Computed values

When Cs4Pr6OsI13 in C2/m is calculated with HSE06 (remark: 4f levels left out), the calculated electronic band gap is 0.4 eV.

We ran HSE06 with spin-orbit coupling on Li2MgZnP2 in No. 122 and found that its calculated electronic band gap is 2.0 eV.

When TaSbO4F2 in No. 5 is calculated with r2SCAN, the calculated electronic band gap is 3.5 eV.

We ran r2SCAN on La3CoGa2 in No. 123 and found that its calculated electronic band gap is 0.0 eV.

When Ag8Cd3MnGe4Te8Se8 in No. 5 is calculated with HSE06, the calculated electronic band gap is 0.8 eV.

When potassium bismuthate in No. 163 is calculated with HSE06, the calculated electronic band gap is 2.8 eV. Experimentally, KBiO3 (phase not stated) has a band gap of 2.04 eV.

When KGd3O2NBr3 in No. 69 is calculated with r2SCAN+rVV10, the calculated electronic band gap is 2.2 eV.

When Ag7Ga8MoTe4S12 in No. 1 is calculated with r2SCANh, the calculated electronic band gap is 0.7 eV.

We ran HSE06 on Rb6PtTe2 in Immm and found that its calculated electronic band gap is 2.8 eV.

When Na6(O2)2(SeO4) in No. 11 (NM calculation) is calculated with r2SCAN, the calculated electronic band gap is 1.4 eV.

We ran HSE06 on ZnGa2SiP4 in I-42m and found that its calculated electronic band gap is 2.2 eV.

When Co2Sn3Te3 in R32 is calculated with HSE06, the calculated electronic band gap is 0.0 eV.

We ran HSE06 on LiYO2 in No. 194 and found that its calculated electronic band gap is 4.9 eV.

When BeGa2O4 in No. 227 is calculated with r2SCAN, the calculated electronic band gap is 4.7 eV.

When Sr7Ag7CuCd(AsO4)8 in No. 8 is calculated with r2SCANh, the calculated electronic band gap is 1.8 eV.

When AgZn2GaS4 in No. 121 is calculated with evGW0, the calculated electronic band gap is 3.0 eV.

When SrCa2GeI2 in No. 12 is calculated with HSE06, the calculated electronic band gap is 1.1 eV.

We ran HSE06 on Ba2Sr4Hf3O10S2 in No. 64 and found that its calculated electronic band gap is 3.9 eV.

We ran HSE06 with spin-orbit coupling on PdPtS2 in No. 84 and found that its calculated electronic band gap is 0.8 eV.

When Hf4Zr8C8S5 in No. 160 is calculated with r2SCAN, the calculated electronic band gap is 0.0 eV.

We ran HSEsol on In32Sb2Te15S31 in No. 25 and found that its calculated electronic band gap is 1.9 eV.

We ran r2SCAN on K8Sc9Zr18O18N18 in No. 156 and found that its calculated electronic band gap is 0.0 eV.

When Si12O23 in No. 3 is calculated with HSE06, the calculated electronic band gap is 5.7 eV.

When KCuHfSe3 in No. 63 is calculated with HSE06, the calculated electronic band gap is 1.1 eV. Measurements on KCuHfSe3 (P21/m) find a band gap of 1.3 eV (powder, diffuse reflectance).

We ran r2SCAN on Mg2CoGe6 in Cmce and found that its calculated electronic band gap is 0.0 eV.

When KLiTa2W16Se6S30 in No. 164 is calculated with HSE06, the calculated electronic band gap is 1.8 eV.

We ran r2SCAN on Zr3Os2Hg2 in No. 123 and found that its calculated electronic band gap is 0.0 eV.

We ran HSE06 on ThAuIn in No. 216 and found that its calculated electronic band gap is 0.3 eV.

We ran HSE06 on (CH4)(S8) in No. 44 and found that its calculated electronic band gap is 3.7 eV.

When LaReO4(CO3) in No. 45 is calculated with HSE06, the calculated electronic band gap is 4.8 eV.

When CuBS2 in No. 92 is calculated with HSE06, the calculated electronic band gap is 2.9 eV. As measured, CuBS2 (I-42d) has a band gap of 3.61 eV (powder, UV-Vis diffuse reflectance).

When CrMo2O6 in P42/mnm is calculated with r2SCAN+U, the calculated electronic band gap is 0.2 eV.